Computed values

formula; space group; case; expt.; method; remark; result
RhZr2Te6; C2/m; V_Zr⁰; -; DFT (r2SCAN); -; ΔM_tot per vacancy 0.00 Bohr magnetons
Co3RuPd2; P4mm; (001) surface; -; DFT (r2SCAN); on the first side of (001), next to Pd; "r2SCAN E_act for H2O_ads dissociation 1.00 eV; r2SCAN activation energy for H2O dissociation from the gas phase 0.65 eV; H2O dissociated-state energy with the fragments next to each other (r2SCAN meta-GGA) 0.03 eV; r2SCAN TS energy for H2O dissociation relative to the gas-phase molecule and clean surface 0.65 eV"
nickel monoboride; Cmcm; (111) slab, sites: 1; -; RPA, on RPBE's structures; -; H adsorption energy (RPA) -0.28 eV
Ag2Te3O8; P21/c; -; -; DFT (r2SCAN); -; formation energy per atom -0.8 eV per atom
Os4GeSi3; R3; -; -; DFT (r2SCAN); -; formation energy per atom -0.2 eV per atom
SiO(SO4); C2/c; -; -; hybrid DFT (HSE06); -; theoretical band-gap energy 7.5 eV
NbMoTe4; Pmn21; -; -; r²SCAN+D4; -; "volumetric mass density 7.37 g cm⁻³; ΔE vs. competing phases 16 meV/atom; electronic DOS g(EF) 0.38 per eV per atom"
BaTeSe2; P-421m; (100) slab; -; HSE06, as a correction to r²SCAN+rVV10; about 1.3 eV less on a face of like energy; "HSE06-calculated ionization energy (IE) 5.96 eV; EA (HSE06, most stable surface) 4.11 eV"
ScZr2N3; P63mc; -; -; DFT (r2SCAN); -; "volumetric mass density 6.30 g cm⁻³; ΔE vs. competing phases 5 meV/atom; cohesive energy Ec 7.01 eV per atom; electronic DOS g(EF) 0.13 per eV per atom"
bismuth ferrite; Pcca; -; BiFeO3 (R3c): bulk modulus 100 GPa (powder, synchrotron XRD in a diamond anvil cell at room temperature); r²SCAN+U; -; bulk modulus B0 80 GPa
Nd3Zn2Cl2; I4/mmm; -; -; r²SCAN+rVV10; -; formation energy per atom -1.2 eV per atom
Tm2V2O7; P21; -; -; r²SCAN+U; -; "rigidity modulus 86 GPa; modulus of elasticity 224 GPa"
CsCoZr3SiS3; R-3m; -; -; DFT (r2SCAN); -; formation energy per atom -1.4 eV per atom
YSc7C6; R3; -; -; r²SCAN+rVV10; -; "rigidity modulus 63 GPa; modulus of elasticity 160 GPa"
RhMo2O6; P42/mnm; neutral O vacancy, O-rich; -; DFT (r2SCAN); -; E_f 3.9 eV
Rb2BeZnP2; Pmma; (100) slab; -; DFT (r2SCAN); -; specific surface energy 0.5 J m-2
Mn5Ga2B2; Cmce; (100) slab; -; DFT (r2SCAN); -; vacuum work function 4.6 eV
Ca4LaRu2ICl; I4/mcm; -; -; DFT (PBEsol); -; formation energy per atom -0.6 eV per atom
Be4Si3C5; I-4m2; (001) surface; -; DFT (r2SCAN); -; specific surface energy 2.4 J m-2
MnO; I-4m2; -; -; r²SCAN+U; -; ΔG_OH* 0.55 eV
potassium sesquioxide; C2; -; K2O3 (phase not stated): formation enthalpy -523 kJ/mol (single crystal, 298 K); DFT (r2SCAN); -; formation energy per atom -1.0 eV per atom
Cu7Ag; Pmmm; -; -; DFT (r2SCAN); -; net magnetic moment μ 0.0 μ_B/atom
CuBS2; P21/c; -; -; r²SCAN+rVV10; -; "volumetric mass density 3.34 g cm⁻³; ΔE vs. competing phases 125 meV/atom; cohesive energy Ec 4.49 eV per atom"
YCoSi2; P63/mmc; (10-12) surface, no spin; -; DFT (r2SCAN); -; specific surface energy 1.6 J m-2
Bi2NiO4; P4/ncc; -; -; hybrid DFT (HSE06); -; "theoretical minimum direct band gap 2.61 eV; theoretical energy gap including spin-orbit interaction 2.23 eV"
Sr4AcAsSe4; I4/mmm; -; -; r²SCAN+rVV10; -; cell volume per atom 31 Å³/atom
CuCdGeO4; Imma; (001) surface, slab: large; -; the study of adsorption in HSE06+D4 (starting from r²SCAN's structures); -; OH adsorption energy (HSE06+D4) 0.66 eV
PbSnSeS; Cm; -; -; hybrid DFT (HSE06); -; theoretical minimum direct band gap 1.06 eV
gallium tantalate; I41md; -; -; r²SCAN, from the elastic constants; -; "longitudinal sound velocity vl (polycrystalline average) 6.87 km s⁻¹; polycrystalline transverse sound velocity 3.69 km s⁻¹; θD from the elastic constants Cij 545 K"
manganese aluminum; Pnma; -; -; DFT (r2SCAN); -; mean energy for a set of vacant lattice sites 1.71 eV
Mg2Ti7O15; P21/m; (001) slab; -; DFT (r2SCAN); on (001), next to O and Ti; "r2SCAN E_act for H2_ads dissociation 0.87 eV; r2SCAN activation energy for H2 dissociation from the gas phase 0.75 eV; r2SCAN TS energy for H2 dissociation relative to the gas-phase molecule and clean surface 0.75 eV"
Sn3GeO8; C2/c; (110) surface; -; DFT (r2SCAN); -; specific surface energy 1.4 J m-2